First-principles data

When K₂TiMoO₆ in P4/mmm is calculated with PET-OMat-S (machine-learned potential), the G_VRH is 104.8 GPa, the modulus of elasticity (Hill average) is 254.7 GPa, the second-order elastic constant C11 is 340.8 GPa, the second-order elastic constant C12 is 77.01 GPa, the second-order elastic constant C13 is 70.49 GPa and the second-order elastic constant C33 is 244.7 GPa.
We ran PET-OMAD-S (machine-learned potential) on Cs2SeBr6 in Fm-3m and found that its G_VRH is 7.01 GPa, its modulus of elasticity (Hill average) is 16.66 GPa, its second-order elastic constant C11 is 15.99 GPa, its second-order elastic constant C12 is 5.37 GPa, its second-order elastic constant C44 is 8.44 GPa and its νH is 0.189.
We ran PET-OMAD-S (machine-learned potential) on LaIn₃ in Pm3̄m and found that its G_VRH is 27.34 GPa, its modulus of elasticity (Hill average) is 70.91 GPa, its second-order elastic constant C11 is 89.31 GPa, its second-order elastic constant C12 is 42.51 GPa, its second-order elastic constant C44 is 30.34 GPa and its νH is 0.297.
We ran GGA-PBEsol on In6P3As2Sb in P-4m2 and found that its G_VRH is 26.97 GPa, its modulus of elasticity (Hill average) is 70.03 GPa, its second-order elastic constant C11 is 98.79 GPa, its second-order elastic constant C12 is 29.66 GPa, its second-order elastic constant C13 is 45.59 GPa and its second-order elastic constant C33 is 81.50 GPa.
When B20 manganese silicide in P2₁3 is calculated with PET-OMat-S (machine-learned potential), the G_VRH is 127.0 GPa, the modulus of elasticity (Hill average) is 299.3 GPa, the second-order elastic constant C11 is 317.9 GPa, the second-order elastic constant C12 is 73.50 GPa and the second-order elastic constant C44 is 130.4 GPa. As measured, MnSi (P213) has a C11 of 320.4 GPa (cubic B20, single crystal, 34 K, resonant ultrasound spectroscopy), a C12 of 84.95 GPa (cubic B20, single crystal, 34 K, resonant ultrasound spectroscopy) and a C44 of 126.4 GPa (cubic B20, single crystal, 34 K, resonant ultrasound spectroscopy).
When Zn₃SeTe₂ in P3m1 is calculated with PET-OMat-S+D3(BJ) (machine-learned potential), the G_VRH is 22.58 GPa, the modulus of elasticity (Hill average) is 59.20 GPa, the second-order elastic constant C11 is 88.51 GPa, the second-order elastic constant C12 is 37.56 GPa, the second-order elastic constant C13 is 30.14 GPa and the second-order elastic constant C33 is 96.61 GPa.
We ran PET-OMAD-S (machine-learned potential) on Ge₅Sn₇ in Pmm2 and found that its G_VRH is 22.06 GPa and its modulus of elasticity (Hill average) is 57.20 GPa.
When ordered Ge₀.₅Sn₂.₅N₄ in F4̄3m is calculated with PET-OMAD-S (machine-learned potential), the G_VRH is 107.3 GPa, the modulus of elasticity (Hill average) is 268.7 GPa, the second-order elastic constant C11 is 281.1 GPa, the second-order elastic constant C12 is 130.1 GPa, the second-order elastic constant C44 is 135.9 GPa and the νH is 0.252.
We ran PET-OMAD-S (machine-learned potential) on ordered Ge₀.₁₂₅Si₀.₈₇₅C in P3m1 and found that its G_VRH is 171.3 GPa, its modulus of elasticity (Hill average) is 403.6 GPa, its second-order elastic constant C11 is 461.0 GPa, its second-order elastic constant C12 is 108.7 GPa, its second-order elastic constant C13 is 56.60 GPa and its second-order elastic constant C33 is 513.0 GPa.
When MgIn2TiS6 in R3 is calculated with PET-OMat-S (machine-learned potential), the G_VRH is 24.75 GPa, the modulus of elasticity (Hill average) is 66.44 GPa, the second-order elastic constant C11 is 115.1 GPa, the second-order elastic constant C12 is 60.96 GPa, the second-order elastic constant C13 is 44.75 GPa and the second-order elastic constant C33 is 104.4 GPa.
When copper in Fm3̄m is calculated with GGA-PBEsol (remark: doubtful), the G_VRH is 61.65 GPa, the modulus of elasticity (Hill average) is 166.1 GPa, the second-order elastic constant C11 is 223.3 GPa, the second-order elastic constant C12 is 160.3 GPa, the second-order elastic constant C44 is 96.41 GPa and the νH is 0.347. In the lab, Cu (Fm-3m) shows a shear modulus of 46 GPa (298 K, annealed), a Young's modulus of 117 GPa (hard temper), a C11 of 168 GPa (fcc, single crystal), a C12 of 123 GPa (fcc, single crystal, 298 K), a C44 of 75.4 GPa (fcc) and a Poisson's ratio of 0.33 (fcc, polycrystal).
When HfZr₂SnS₈ in C2/m is calculated with PET-OMAD-S (machine-learned potential), the G_VRH is 25.47 GPa and the modulus of elasticity (Hill average) is 63.28 GPa.
We ran EAM (force field) on fcc platinum and found that its G_VRH is 62.12 GPa, its modulus of elasticity (Hill average) is 173.6 GPa, its second-order elastic constant C11 is 341.8 GPa, its second-order elastic constant C12 is 250.0 GPa, its second-order elastic constant C44 is 76.07 GPa and its νH is 0.397. Measurements on it find a shear modulus of 64 GPa (approximate, sample dependent), a Young's modulus of 165 GPa (fcc, 298 K, annealed), a C11 of 347 GPa (fcc), a C12 of 245.8 GPa (single crystal, 300 K, inelastic X-ray scattering), a C44 of 76.5 GPa (single crystal, 300 K) and a Poisson's ratio of 0.39 (298 K).
We ran DFT-LDA on CuAu-I-type GaAs₀.₅Sb₀.₅ and found that its G_VRH is 38.08 GPa, its modulus of elasticity (Hill average) is 95.05 GPa, its second-order elastic constant C11 is 119.6 GPa, its second-order elastic constant C12 is 24.50 GPa, its second-order elastic constant C13 is 44.67 GPa and its second-order elastic constant C33 is 99.15 GPa.
We ran EAM (force field) on Fe₂PtPdNi₈ in P2/m and found that its G_VRH is 64.85 GPa, its modulus of elasticity (Hill average) is 173.1 GPa, its νH is 0.334, its polycrystalline P-wave velocity is 4.950 km/s, its isotropic aggregate VS is 2.470 km/s and its θD from the mean sound velocity is 365.6 K.
We ran PET-OMAD-S (machine-learned potential) on ordered VSi₁.₅Ge₀.₅ in Amm2 and found that its G_VRH is 120.7 GPa, its modulus of elasticity (Hill average) is 291.9 GPa, its νH is 0.209, its polycrystalline P-wave velocity is 7.699 km/s, its isotropic aggregate VS is 4.668 km/s and its θD from the mean sound velocity is 654.3 K.
When Cu₃ZnO₄ in Pm3̄m is calculated with SevenNet-l3i5 (machine-learned potential), the G_VRH is 48.27 GPa, the modulus of elasticity (Hill average) is 132.2 GPa, the second-order elastic constant C11 is 207.5 GPa, the second-order elastic constant C12 is 148.5 GPa and the second-order elastic constant C44 is 67.14 GPa.
When V13Ni3 in P4/mmm is calculated with MACE-MPA-0 (machine-learned potential), the G_VRH is 56.56 GPa, the modulus of elasticity (Hill average) is 154.9 GPa, the second-order elastic constant C11 is 261.8 GPa, the second-order elastic constant C12 is 162.9 GPa, the second-order elastic constant C13 is 165.8 GPa and the second-order elastic constant C33 is 261.5 GPa.
When NiCu3As2 in P-4m2 is calculated with MACE-MPA-0 (machine-learned potential), the G_VRH is 18.71 GPa, the modulus of elasticity (Hill average) is 53.08 GPa, the second-order elastic constant C11 is 148.3 GPa, the second-order elastic constant C12 is 79.01 GPa, the second-order elastic constant C13 is 88.00 GPa and the second-order elastic constant C33 is 179.2 GPa.
When SnGe₄Si in P3m1 is calculated with MACE-MPA-0 (machine-learned potential), the G_VRH is 32.05 GPa, the modulus of elasticity (Hill average) is 82.99 GPa, the second-order elastic constant C11 is 113.0 GPa, the second-order elastic constant C12 is 44.58 GPa, the second-order elastic constant C13 is 41.46 GPa and the second-order elastic constant C33 is 125.4 GPa.
We ran SevenNet-0 (machine-learned potential) on B₂NP in R3m and found that its G_VRH is 77.67 GPa, its modulus of elasticity (Hill average) is 211.1 GPa, its second-order elastic constant C11 is 378.8 GPa, its second-order elastic constant C12 is 298.4 GPa, its second-order elastic constant C13 is 96.74 GPa and its second-order elastic constant C33 is 504.2 GPa.
When cubic lead titanium oxide in Pm3̄m is calculated with GGA-PBE, the G_VRH is 91.02 GPa, the modulus of elasticity (Hill average) is 232.2 GPa, the second-order elastic constant C11 is 282.5 GPa, the second-order elastic constant C12 is 117.4 GPa and the second-order elastic constant C44 is 97.15 GPa. In the lab, it shows a C11 of 234 GPa (cubic paraelectric, 783 K) and a C44 of 62 GPa (cubic paraelectric, 783 K). In the lab, PbTiO3 (P4mm) shows a Young's modulus of 81 GPa (298 K).
When InGaN2 in P-4m2 is calculated with GGA-PBEsol, the G_VRH is 73.32 GPa, the modulus of elasticity (Hill average) is 190.8 GPa, the second-order elastic constant C11 is 282.0 GPa, the second-order elastic constant C12 is 62.13 GPa and the second-order elastic constant C13 is 132.2 GPa.
We ran MACE-MPA-0 (machine-learned potential) on Fe₂CoNi₂ in I4mm and found that its G_VRH is 63.91 GPa, its modulus of elasticity (Hill average) is 170.0 GPa, its second-order elastic constant C11 is 288.6 GPa, its second-order elastic constant C12 is 53.19 GPa, its second-order elastic constant C13 is 151.4 GPa and its second-order elastic constant C33 is 213.2 GPa.
When Zn₄TeO₇ in F4̄3m is calculated with MACE-MPA-0 (machine-learned potential), the G_VRH is 35.20 GPa, the modulus of elasticity (Hill average) is 95.92 GPa, the second-order elastic constant C11 is 144.2 GPa, the second-order elastic constant C12 is 102.5 GPa, the second-order elastic constant C44 is 49.97 GPa and the νH is 0.363.
When cubic germanium monotelluride is calculated with r²SCAN, the G_VRH is 46.39 GPa, the modulus of elasticity (Hill average) is 107.9 GPa, the second-order elastic constant C11 is 162.0 GPa, the second-order elastic constant C12 is -1.08 GPa and the second-order elastic constant C44 is 31.20 GPa. Measurements on GeTe (R3m) find a shear modulus of 23.4 GPa (ultrasonic pulse-echo time of flight) and a Young's modulus of 50.9 GPa (resonant ultrasound spectroscopy at room temperature).
We ran GGA-PBEsol on ZnPbPAs in P3m1 and found that its G_VRH is 24.33 GPa, its modulus of elasticity (Hill average) is 63.75 GPa, its second-order elastic constant C11 is 101.8 GPa, its second-order elastic constant C12 is 42.13 GPa, its second-order elastic constant C13 is 25.72 GPa and its second-order elastic constant C33 is 113.5 GPa.
When HgPb₃STe₃ in Pmm2 is calculated with GGA-PBEsol, the G_VRH is 21.18 GPa and the modulus of elasticity (Hill average) is 53.81 GPa.
We ran MACE-MPA-0 (machine-learned potential) on SnSi4C in Cm and found that its G_VRH is 25.34 GPa and its modulus of elasticity (Hill average) is 67.90 GPa.
We ran PBEsol+D3(BJ) on B-α cesium tin triiodide (remark: doubtful: differences from other cells or methods may come from unequal k-meshes, smearings or other settings) and found that its G_VRH is 9.08 GPa, its modulus of elasticity (Hill average) is 23.70 GPa, its second-order elastic constant C11 is 50.48 GPa, its second-order elastic constant C12 is 5.10 GPa and its second-order elastic constant C44 is 4.38 GPa.
We ran PET-OMat-S (machine-learned potential) on Ga₃Al₃As₅Bi in P3m1 and found that its G_VRH is 32.29 GPa, its modulus of elasticity (Hill average) is 81.24 GPa, its second-order elastic constant C11 is 100.6 GPa, its second-order elastic constant C12 is 33.15 GPa, its second-order elastic constant C13 is 30.78 GPa and its second-order elastic constant C33 is 113.4 GPa.
We ran SevenNet-l3i5 (machine-learned potential) on Sr₂PtSeO₆ in C2/m and found that its G_VRH is 23.67 GPa, its modulus of elasticity (Hill average) is 62.53 GPa, its νH is 0.321, its polycrystalline P-wave velocity is 3.903 km/s, its isotropic aggregate VS is 2.004 km/s and its θD from the mean sound velocity is 268.8 K.